Simulation summary

Formula & Symmetry & Method & Remark & Average volume per atom [Å3/atom] & measured \\
\hline
ZrGeO4 & I41/a & DFT-PBEsol & - & 10.4 & volume = 10.41 Å³/atom (diffraction) \\
LiMn$_{2}$O$_{4}$Sc & Pmmm & rigid-ion Morse (force field) & doubtful: it relaxed to a cell whose proportions differ from the given one's by over 8% & 11.6 & - \\